Sn3Ge3SeS3Te2 (P1), 38% unlike-species pairs, P1 ordering
functional: DFT (PBEsol)
V/N: 24 Å³ per atom

Nb2V9 (C2/m), pressurized to 12 GPa
functional: r2SCAN meta-GGA
V/N: 13 Å³ per atom

TiCo6Si4 (P-6m2)
functional: DFT (PBEsol)
V/N: 11 Å³ per atom

ordered TiTa0.5Nb0.5RuAl5 (I4/mmm)
functional: MACE-MPA-0 (machine-learned potential)
V/N: 15 Å³ per atom

beta′-ZnCu
functional: WC
V/N: 12 Å³ per atom
expt.: volume 12.77 Å³/atom (diffraction)

ordered Nb0.5Ta0.5Co5 (P312), pressurized to 1.5 GPa
functional: DFT (PBEsol)
V/N: 11 Å³ per atom

ordered InP0.6Sb0.4 (Imm2), (001) in-plane biaxial strain of +4.5%
functional: PET-MAD-S 1.6 (machine-learned potential)
V/N: 30 Å³ per atom

CdPb3S2SeTe (I4mm)
functional: PET-MAD-S 1.6 (machine-learned potential)
V/N: 29 Å³ per atom

Zr4N (Cmce)
functional: MACE-MPA-0 (machine-learned potential)
V/N: 19 Å³ per atom

RuPrBa2O6 (P4/mmm)
functional: MACE-MPA-0 (machine-learned potential)
V/N: 16 Å³ per atom

TiIrScSi2 (C2/m)
functional: r2SCAN meta-GGA
V/N: 16 Å³ per atom

Hf3Pb2CaO9 (Cmmm), pressurized to 3 GPa
functional: PET-OMat-S (machine-learned potential)
V/N: 14 Å³ per atom

ordered Cu2Al0.5In0.5S3 (Cm), uniaxial [001] strain of -2%
functional: CHGNet 0.3.0 (machine-learned potential)
V/N: 19 Å³ per atom

GdPd2Si2 (I4/mmm), -4.5% uniaxial strain along [001]
functional: DFT (PBEsol)
V/N: 17 Å³ per atom

ZrRhGa (P-6m2)
functional: HSE06 hybrid DFT
V/N: 17 Å³ per atom

Al8Cu4U (I4/mmm)
functional: DFT (PBEsol)
V/N: 15 Å³ per atom

AlZn2PN4 (I-4)
functional: MACE-MPA-0 (machine-learned potential)
V/N: 11 Å³ per atom

ordered CdSn0.5Ge0.5AsSb (P1)
functional: r2SCAN meta-GGA
V/N: 30 Å³ per atom

Bi2Ru (C2/m)
functional: DFT (PBEsol)
V/N: 25 Å³ per atom

CuAg4Co3 (P2/m), (001) in-plane biaxial strain of +1.5%
functional: DFT (PBEsol)
V/N: 14 Å³ per atom

SrCdS2O8 (R-3)
functional: DFT (PBEsol)
V/N: 12 Å³ per atom

ordered Sn1.5Si2.5Pb3 (R3m)
functional: r2SCAN meta-GGA
V/N: 32 Å³ per atom

TaPCl (Cm), +2% biaxial strain in the (001) plane
functional: r2SCAN+D3(BJ)
V/N: 19 Å³ per atom

GeSi5 (P2/c), (001) in-plane biaxial strain of +2%
functional: MACE-MPA-0 (machine-learned potential)
V/N: 21 Å³ per atom